{"formula": "LiEuO2", "sg": "P21/c", "xc": "DFT-r2SCAN", "largest local moment [Bohr magnetons]": 5.94, "μ0M [T]": 1.27, "min(E_non-FM) − EFM [meV per magnetic atom]": 6}
{"formula": "CsAsF6", "sg": "R-3m", "xc": "DFT-PBE", "net magnetic moment μ [Bohr magnetons per atom]": 0.00}
{"formula": "Lu2ThPt2", "sg": "R-3", "xc": "DFT-r2SCAN", "heat of formation [eV/atom]": -1.07}
{"formula": "FeReO4", "sg": "I41md", "xc": "r²SCAN+U", "net magnetic moment μ [Bohr magnetons per atom]": 0.50}
{"formula": "Eu(OH)Br2", "sg": "P21/m", "xc": "DFT-r2SCAN", "remark": "the magnetic order is undecided", "net magnetic moment μ [Bohr magnetons per atom]": 1.20}
{"formula": "ZrMoGe", "sg": "P-62m", "xc": "DFT-r2SCAN", "mass density [g/cm^3]": 8.21, "E_hull (compound itself excluded from the hull) [meV per atom]": 99, "cohesive energy Ec [eV/atom]": 5.62, "density of states at the Fermi energy [per eV per atom]": 0.71}
{"formula": "Lu2Hf4O11", "sg": "Cm", "xc": "DD-r²SCANH with spin-orbit coupling", "excess of the smallest direct bandgap over the fundamental bandgap at the DD-r2SCANH level [eV]": 0.07}
{"formula": "YCo2", "sg": "Cmcm", "xc": "DFT-PBE", "mass density [g/cm^3]": 6.93, "E_hull (compound itself excluded from the hull) [meV per atom]": 57, "cohesive energy Ec [eV/atom]": 4.87, "density of states at the Fermi energy [per eV per atom]": 1.09}
{"formula": "Li4AlSbO6", "sg": "C2", "xc": "DFT-r2SCAN", "theoretical Eg [eV]": 4.93}
{"formula": "Ta5RuB4", "sg": "Pmm2", "xc": "DFT-PBE", "mass density [g/cm^3]": 14.16, "E_hull (compound itself excluded from the hull) [meV per atom]": 20, "cohesive energy Ec [eV/atom]": 7.94, "density of states at the Fermi energy [per eV per atom]": 0.42}
{"formula": "jacutingaite (HgPt2Se3)", "xc": "HSE06+D3", "volume [Å³ per atom]": 20.1, "experiment": "HgPt2Se3 (C2/m): volume 23.82 Å³/atom (diffraction)"}
{"formula": "CaMgMn2Ge2", "sg": "P4mm", "xc": "DFT-r2SCAN", "theoretical Eg [eV]": 0.00}
{"formula": "K6Po2Te", "sg": "I4/mmm", "xc": "r²SCAN+rVV10", "mass density [g/cm^3]": 3.09, "E_hull (compound itself excluded from the hull) [meV per atom]": 4, "cohesive energy Ec [eV/atom]": 2.55}
{"formula": "Ba3GaGeH5", "sg": "R3m", "xc": "DFT-HSE06", "theoretical Eg [eV]": 1.18}
{"formula": "TaS4I", "sg": "P2/m", "xc": "r²SCAN+rVV10", "mass density [g/cm^3]": 4.43, "cohesive energy Ec [eV/atom]": 4.27, "density of states at the Fermi energy [per eV per atom]": 0.108}
{"formula": "MgMnVTe3", "sg": "P-6c2", "xc": "r²SCAN+rVV10", "heat of formation [eV/atom]": -0.71}
{"formula": "CaCuBi", "sg": "P63mc", "xc": "r²SCAN+rVV10", "heat of formation [eV/atom]": -0.57}
{"formula": "tetragonal scheelite BiVO4", "xc": "DFT-PBE", "mass density [g/cm^3]": 6.84, "E_hull (compound itself excluded from the hull) [meV per atom]": 23, "cohesive energy Ec [eV/atom]": 5.36, "experiment": "BiVO4 (pucherite, Pbcn): density 6.57 g/cm³"}
{"formula": "CuCrZrSe4", "sg": "Cm", "xc": "r²SCAN+rVV10", "volume [Å³ per atom]": 20.4}
{"formula": "Hf4Os3Ir", "sg": "I4/mmm", "xc": "DFT-r2SCAN", "volume [Å³ per atom]": 17.1}
{"formula": "CaRu2B2", "sg": "I4/mmm", "case": "spin-paired calculation", "xc": "DFT-r2SCAN", "mass density [g/cm^3]": 5.65, "cohesive energy Ec [eV/atom]": 5.83, "density of states at the Fermi energy [per eV per atom]": 0.36}
{"formula": "CsNaS", "sg": "P4/nmm", "xc": "DFT-HSE06", "theoretical Eg [eV]": 3.49}
{"formula": "LaV2B6", "sg": "Immm", "xc": "DFT-PBE", "mass density [g/cm^3]": 5.61, "E_hull (compound itself excluded from the hull) [meV per atom]": 42, "cohesive energy Ec [eV/atom]": 6.49, "density of states at the Fermi energy [per eV per atom]": 0.46}
{"formula": "K2P2S6", "sg": "Immm", "xc": "DFT-HSE06", "theoretical Eg [eV]": 2.63}
{"formula": "Rh2CoGa", "sg": "Fm-3m", "xc": "DFT-PBE", "mass density [g/cm^3]": 10.33, "E_hull (compound itself excluded from the hull) [meV per atom]": 45, "cohesive energy Ec [eV/atom]": 5.06, "density of states at the Fermi energy [per eV per atom]": 1.35}
{"formula": "KCo2Ga4", "sg": "I4/mmm", "xc": "DFT-r2SCAN", "heat of formation [eV/atom]": -0.01}
{"formula": "MoNICl2", "sg": "P-1", "xc": "r²SCAN+D4", "volume [Å³ per atom]": 27.4}
{"formula": "half-Heusler LiMgP", "sg": "F-43m", "xc": "DFT-PBE", "volume [Å³ per atom]": 18.1}
{"formula": "Lu5Ni2In4", "sg": "Pbam", "xc": "DFT-r2SCAN", "net magnetic moment μ [Bohr magnetons per atom]": 0.00}
{"formula": "LiSr2Ir3", "sg": "R-3m", "case": "spin-paired calculation", "xc": "DFT-r2SCAN", "mass density [g/cm^3]": 10.89, "cohesive energy Ec [eV/atom]": 4.69, "density of states at the Fermi energy [per eV per atom]": 1.15}
{"formula": "rutile NbO2", "case": "compare: structure", "xc": "PBE against the same structure", "PBE energy relative to the lower-energy structure reported in the trial [meV per atom]": 33}
{"formula": "LiVF3", "sg": "R3c", "xc": "r²SCAN+U", "heat of formation [eV/atom]": -3.05}